Formula & Symmetry & System & Theory & Formation energy [eV per atom] & measured \\
\hline
Mg3Fe9Cr4O24 & P1, triclinic & - & r²SCAN & -2.00 & - \\
dithallium tritelluride (Tl2Te3) & C2/c, monoclinic & - & HSEsol & -0.20 & formation enthalpy = -90.2 kJ/mol (at 298 K, by electromotive force measurements) \\
YSc3O5 & Cmcm, orthorhombic & - & PBE & -3.22 & - \\
BeSiF6 & Fm-3m, cubic & - & r²SCAN & -3.30 & - \\
cubic cobaltous oxide & Fm-3m, cubic & - & r2SCAN+U+rVV10 & -1.22 & formation enthalpy = -239.3 kJ/mol (cubic, 298 K) \\
RbBeP & P4/nmm, tetragonal & - & r2SCAN+rVV10 & -0.46 & - \\
SbF3 & Ama2 & - & r2SCAN+D3 & -2.49 & formation enthalpy = -915.5 kJ/mol (orthorhombic, 298 K) \\
Mo3TeSe3 & R-3, rhombohedral & - & r2SCAN+rVV10 & -0.52 & - \\
LaFeSn & C2/m, monoclinic & spin-unpolarized & r²SCAN & -0.18 & - \\
KAgCu2Cl4 & I222, orthorhombic & - & r2SCAN+rVV10 & -1.03 & - \\
Li4Sm3Ge4 & Immm & - & PBE & -0.68 & - \\
TaW2BP2 & Amm2, orthorhombic & - & PBE & -0.52 & - \\
Ru2FeAl & Fm-3m, cubic & - & r2SCAN+rVV10 & -0.38 & - \\
Zr2CO2 & R-3m, rhombohedral & - & r2SCAN+rVV10 & -2.46 & - \\
Cs7Au5O2 & Immm, orthorhombic & - & r2SCAN+rVV10 & -0.69 & - \\
CaThF6 & Fm-3m, cubic & - & HSE06 & -4.19 & - \\